According to HSE06, LiMg₆O₈Sc (#123) has a calculated band gap of 6.00 eV. At the evGW0 level, tetragonal O₄PY shows a calculated band gap of 9.61 eV. When O4PY (I41/amd) is measured, the optical gap is 8.55 eV (powder, 7 K, exciton peak in VUV luminescence excitation spectrum). According to HSE06, Cr₄S₈Si (#216) has a calculated band gap of 1.83 eV. According to HSE06, Al₁₄O₃₃Sr₁₂ (#1) has a calculated band gap of 4.03 eV. According to HSE06, Al₂MgO₄ spinel has a calculated band gap of 7.21 eV. According to DD-r²SCANH with spin-orbit coupling, Al₄Bi₂O₉ (#55) has a calculated band gap of 4.95 eV. According to HSE06, Cu2HgGeSeS3 (Cm) has a calculated band gap of 1.02 eV. At the HSE06 level, LiO₂Sc (#141) shows a calculated band gap of 5.82 eV. According to evGW0, monoclinic Ga₂S₃ (#9) has a calculated band gap of 3.55 eV. Measurements on it find a band gap of 2.8 eV. At the r²SCAN+rVV10 level, AuLa₄Te₃ (#65) shows a calculated band gap of 0.00 eV. At the HSE06 level, Ag₂S₄SiZn (#7) shows a calculated band gap of 3.00 eV. In the lab, it shows a band gap of 3.28 eV (monoclinic, direct). At the HSE06 level, MgSb4Se7 (C2/m) shows a calculated band gap of 0.73 eV. According to HSE06, BiMoO₂₂Sr₄V₆ (#1) has a calculated band gap of 2.10 eV. According to r²SCAN, AuCd₃K (#107) has a calculated band gap of 0.00 eV. According to r²SCAN, SnGeSi2 (I-42d) has a calculated band gap of 0.74 eV. According to r²SCAN, Y3SnTe2 (C2/c) has a calculated band gap of 0.00 eV. According to HSE06, GeSbTe₃ (#148) has a calculated band gap of 0.54 eV. At the HSE06 level, BaO₅Se₂ (#14) shows a calculated band gap of 5.10 eV. At the r²SCAN level, Br₄Cs₂Hg (#62) shows a calculated band gap of 2.88 eV. According to HSE06, O₁₂Sc₄Zr₃ (#148) has a calculated band gap of 5.61 eV. According to DD-RSH-CAM with spin-orbit coupling, GaAl2P3 (Cc) has a calculated band gap of 2.40 eV. At the HSE06 level, Ag₃Ge₂P₆Sn₃ (#217) shows a calculated band gap of 1.38 eV. According to r²SCAN+rVV10, Pb2GeTe2Se2 (P21/m) has a calculated band gap of 0.08 eV. At the HSE06 level, GaO₅₆Y₁₅Zr₁₆ (#166) shows a calculated band gap of 4.12 eV.